DFT results

Formula; Space group; Case; Theory; Remark; Result; experiment
hexagonal gadolinium oxysulfide; -; -; r2SCAN+rVV10; -; "shear modulus of elasticity 67 GPa; Young's modulus 171 GPa"; -
hexagonal Laves phase Be2Fe; -; -; the RPA on formation and cohesion (on r2SCAN's orbitals); -; "ACFDT-RPA formation energy -0.24 eV/atom; RPA cohesive energy 3.78 eV/atom"; -
Nb5Ga2Sb; I4/mcm; -; r2SCAN; -; formation energy from the elements -0.43 eV/atom; -
In6Cu23; Fm-3m; -; r2SCAN; -; magnetic moment 0.00 μB per atom; -
ordered In0.2Al0.8Sb; Imm2; -; r2SCAN+rVV10; -; "ρ 4.57 g/cm3; signed distance to the hull of all other phases (positive above) 3 meV atom⁻¹; cohesion energy 3.39 eV/atom"; -
GdPdIn; Pnma; (210) surface; r2SCAN; -; specific surface energy 0.98 J m-2; -
CaHf3N4; R-3m; -; r2SCAN; -; "ρ 10.72 g/cm3; signed distance to the hull of all other phases (positive above) 12 meV atom⁻¹; cohesion energy 6.90 eV/atom; N(E_F) 0.19 per eV per atom"; -
bismuth tungstate (Bi2WO6); Aea2; (110) slab; HSE06, as a correction to r2SCAN; a learned potential puts a cut that couldn't be used 0.12 J/m² lower; "electron affinity χ calculated with HSE06 3.19 eV; ionization energy I from DFT-HSE06 6.74 eV"; -
In32P31S; P-43m; (110) slab; r2SCAN+rVV10; -; specific surface energy 0.82 J m-2; -
Ni2MnMg3; Fd-3m; -; r2SCAN; the magnetic order is undecided; "largest local moment 3.39 Bohr magnetons; magnetization 0.48 T; spin polarization ratio at the Fermi energy (absolute value) 15 %; FM stabilisation energy against the most favourable competing order 2 meV per magnetic atom"; -
CuHf5Sb3; P63/mcm; (10-10) slab; r2SCAN; -; r²SCAN adsorption energy of F -2.494 eV; -
TaLiO2; P63/mmc; -; r2SCAN+U; -; atomic volume 9.5 Å³/atom; -
GaHf4P; P4/mcc; (201) slab; r2SCAN+rVV10; -; specific surface energy 2.50 J m-2; -
Ir2AsO6; C2/m; -; r2SCAN+rVV10; -; formation energy from the elements -0.84 eV/atom; -
ordered Hg0.25Cd0.75Te; I-42m; (110) slab; r2SCAN+rVV10; -; specific surface energy 0.34 J m-2; -
Zr3Zn3N; Fd-3m; -; r2SCAN; -; "elongation ratio of the Wulff shape 1; flatness of the minimum-surface-energy crystal shape 1; weighted surface energy of the Wulff shape 1.892 J m-2; formation energy at a particle size of 5 nm -0.621 eV/atom; sphericity (Wulff construction) 0.98"; -
beta-gallium(II) sulfide; P63/mmc; -; G0W0 with spin-orbit coupling; -; calculated bandgap energy 2.81 eV; band gap = 2.59 eV (beta polytype, hexagonal, 77 K)
MoAl2O6; P42/mnm; -; a search for hops corrected in HSE06 (with a learned potential, which alone relaxed some or all structures); -; HSE06 migration energy for vacancy-mediated O diffusion along the most favorable pathway 1.11 eV; -
Mo3I8; P-3m1; -; r2SCAN+rVV10; -; "ρ 5.84 g/cm3; signed distance to the hull of all other phases (positive above) 153 meV atom⁻¹; cohesion energy 2.93 eV/atom; N(E_F) 0.23 per eV per atom"; -
BiY5Te5; Cm; -; r2SCAN+rVV10; -; atomic volume 31.4 Å³/atom; -
HoScO3; Pnma; -; r2SCAN; -; "shear modulus of elasticity 90 GPa; Young's modulus 232 GPa"; -
Sc5AsSe4; Immm; -; r2SCAN+rVV10; -; "elongation ratio of the Wulff shape 1.01; flatness of the minimum-surface-energy crystal shape 1; weighted surface energy of the Wulff shape 0.708 J m-2; formation energy at a particle size of 5 nm -1.685 eV/atom; sphericity (Wulff construction) 0.81"; -
dolomite-type MgSnB2O6; -; (10-14) slab; r2SCAN+rVV10; -; specific surface energy 1.25 J m-2; -
orthorhombic TiY2O5; -; -; r2SCAN+rVV10; -; "energy of the self-trapped hole level above the valence band maximum 1.80 eV; self-trapping energy E_ST of a hole 0.63 eV"; -
scandium niobate (ScNbO4); C2/c; -; r2SCAN; -; atomic volume 11.0 Å³/atom; -
lanthanum oxyorthosilicate (La2SiO5); P21/c; -; derived from HSE06, and from the study of self-trapping (r2SCAN, with the carrier's self-interaction removed), with any spin-orbit correction; -; calculated energy gap, corrected for any spin-orbit coupling, minus the depth of the self-trapped hole (STH) state measured from the VBM 4.56 eV; -
CoFe6Ge; P4/mmm; -; r2SCAN; -; "ρ 8.16 g/cm3; signed distance to the hull of all other phases (positive above) 31 meV atom⁻¹; cohesion energy 4.65 eV/atom; N(E_F) 0.56 per eV per atom"; -
La11YIn8Ga12O48; F222; -; r2SCANh; -; "calculated minimum direct band gap 4.39 eV; ρ 6.40 g/cm3; signed distance to the hull of all other phases (positive above) 1 meV atom⁻¹"; -
GaSbSe3; Cmc21; -; G0W0 with spin-orbit coupling; -; calculated bandgap energy 1.93 eV; -
LaCo2GeC; Cmcm; (112) surface; r2SCAN; -; "r²SCAN adsorption energy of H -1.027 eV; *CO adsorption energy ΔE from r2SCAN -2.69 eV; r2SCAN adsorption energy of H relative to that of CO 1.66 eV"; -
tetradymite-type Sb2Te2Se; R-3m; -; HSE06+D3; -; atomic volume 29.6 Å³/atom; volume = 30.32 Å³/atom (302 K, diffraction)
Cu3YS3; R-3; -; r2SCAN; -; "shear modulus of elasticity 38 GPa; Young's modulus 100 GPa"; -